Computed values

As measured, MnTiO3 (R-3) has a volume of 10.89 Å³/atom (diffraction). Calculations on ilmenite-type MnTiO3 with r²SCAN+U, at 300 K with vibrations yield a r2SCAN+U volume at 300 K including vibrational effects of 11.04 Å³/atom.